Simulation summary

hybrid DFT (HSE06) run on Nb4B7C (P-6m2) finished: density of states within about 0.4 eV of the Fermi energy = 0.151 states/eV per atom, G_Hill = 215.4 GPa, Young's modulus (Voigt–Reuss–Hill average) = 520.1 GPa, highest Γ-point phonon frequency of the simulation cell = 921.0 1/cm, polycrystalline Poisson's ratio ν (Hill average) = 0.207, longitudinal wave velocity of the polycrystalline aggregate = 9.360 km s⁻¹
DFT (r2SCAN) run on Sc3URe8 (P3m1) finished: magnetic moment per atom = 0.2 μB/atom
mBEEF run on B2 AlIr, Pd_Ir, 1 in 16 finished: density of states within about 0.4 eV of the Fermi energy = 0.332 states/eV per atom
AM05 run on hafnium gallium arsenide (Hf2GaAs3) (P-4m2) finished: density of states within about 0.4 eV of the Fermi energy = 0.354 states/eV per atom
hybrid DFT (HSE06) run on La2Ru2Al (Immm) finished: density of states within about 0.4 eV of the Fermi energy = 0.493 states/eV per atom
WC run on titanium iron nitride (Ti3FeN) (Cmcm), S_N, 1 in 6 (remark: doubtful: it includes the strain energy of another functional's geometry) finished: substitution energy E_sub = 2.2 eV
DFT (PBEsol) run on bismuth gallium oxide (BiGaO3) (Pmc2_1), Va_O[0] (site 3 of 3), 30-atom cell finished: calculated widest DOS gap near the Fermi level EF = 1.184 eV, calculated HOMO-LUMO energy gap ΔEHL = 1.184 eV
DFT (r2SCAN) run on Y8C3NS4 (R-3m), Va_S[0] (site 2 of 2), 32-atom cell finished: density of states within about 0.4 eV of the Fermi energy = 0.214 states/eV per atom
DFT (r2SCAN) run on Ta2Nb4As3P3 (Cm), Mo substituting for Nb (site 1 of 4), 1 in 12 finished: density of states within about 0.4 eV of the Fermi energy = 0.251 states/eV per atom
DFT (LDA) run on Sr3MgAl8 intermetallic (R3m) (remark: doubtful) finished: density of states within about 0.4 eV of the Fermi energy = 0.564 states/eV per atom
HSE12 run on HBiSe2O6 (Cmc2_1), 2D sheet, 1 layer finished: calculated electronic band gap = 5.4 eV
DFT (PBEsol) run on SrAgZn2In (Imm2), (010) surface, 8.7 Å film finished: surface energy per unit area = 0.8 J/m^2
DFT (LDA) run on iridium ruthenium oxide (IrRuO4) (P2_1/c) (remark: doubtful: it includes the strain energy of another functional's geometry) finished: E_f = -1.4 eV per atom
DFT (r2SCAN) run on ordered Mg0.5Hg0.25Zn0.25S(100) surface (I-42m), 14.2 Å film finished: ionization energy = 6.1 eV
r2SCAN+rVV10 run on cadmium mercury telluride (Cd2HgTe3) (Pmn2_1) finished: calculated electronic band gap = 0.5 eV
DFT (LDA) run on MnNiSn intermetallic (F-43m), (110) surface, 10.2 Å film (remark: doubtful: it includes the strain energy of another functional's geometry) finished: surface energy per unit area = 1.6 J/m^2
DFT (r2SCAN) run on yttrium hafnium nitride (YHf2N3), (11-20) thin film, about 10 Å thick (on the ordered crystal's own axes), with La for the outermost Y finished: vacuum work function = 2.7 eV
DFT (PBEsol) run on ScOBr, Lu substituting for Sc in a sheet, 1 in 8 finished: substitution energy E_sub = -0.1 eV
HSE06+D3(BJ) run on platinum palladium selenide (Pt3PdSe8) (R-3m), 2D sheet, 2 layers finished: ionization energy = 5.7 eV
r2SCAN+D3(BJ) run on ordered TaSe0.25S1.75 (R3m) finished: V/N = 20 Å^3/atom
DFT (r2SCAN) run on CoIn3 intermetallic (P4_2/mnm) finished: V/N = 21 Å^3/atom; vs measured: volume 20.70 Å³/atom (diffraction)
r2SCAN+rVV10 run on YHfNi2Al4 intermetallic (Amm2), (010) surface, 6.1 Å film finished: surface energy per unit area = 2.1 J/m^2
hybrid DFT (HSE06) run on trinickel boride (Ni3B) (I-42m) finished: calculated electronic band gap = 0.0 eV; vs measured: Ni3B (Pnma): band gap 0 eV (a metal, no gap)
r2SCAN+SOC run on CaIrZn2 (Cmcm) finished: density of states within about 0.4 eV of the Fermi energy = 0.448 states/eV per atom
DFT (r2SCAN) run on CdNa2STe (P3m1) finished: unit-cell edge length a = 4.594 Å, cell parameter along the c axis = 7.213 Å
DFT (r2SCAN) run on tantalum molybdenum aluminum nitride (Ta2MoAlN2) (P4/nmm), Mo_Ta[0] (site 1 of 2), 48-atom cell finished: density of states within about 0.4 eV of the Fermi energy = 0.306 states/eV per atom
DFT (PBEsol) run on ordered In0.6Ga0.4P0.8Sb0.2 (P1), Ga_In[0] (site 1 of 3), 40-atom cell, from the pure elements finished: E_f = -0.3 eV
optPBE-vdW run on AuCu3In intermetallic (Imma) finished: density of states within about 0.2 eV of the Fermi energy = 0.290 states/eV per atom
hybrid DFT (HSE06) run on Ta2Nb2MoP5 (P-6m2), Pb substituting for Ta, 1 in 6 (remark: doubtful: it includes the strain energy of another functional's geometry) finished: substitution energy E_sub = 6.0 eV
DFT (r2SCAN) run on RuRh2Pt (P4mm), (110) surface, 7.6 Å film finished: surface energy per unit area = 2.7 J/m^2
DFT (PBEsol) run on Mn2CaNP(100) surface (Cmcm), 3.6 Å film finished: magnetic moment per atom = 0.8 μB/atom
DFT (PBEsol) run on ilmenite-type calcium metastannate, Mo_Ca, 1 in 8 (remark: doubtful: the moment doesn't fit the electron count, so bands are partly filled on this k-mesh) finished: calculated widest DOS gap near the Fermi level EF = 2.422 eV, calculated HOMO-LUMO energy gap ΔEHL = 0.000 eV; vs measured: undoped CaSnO3 (R-3): band gap 4.4 eV (powder, optical absorption)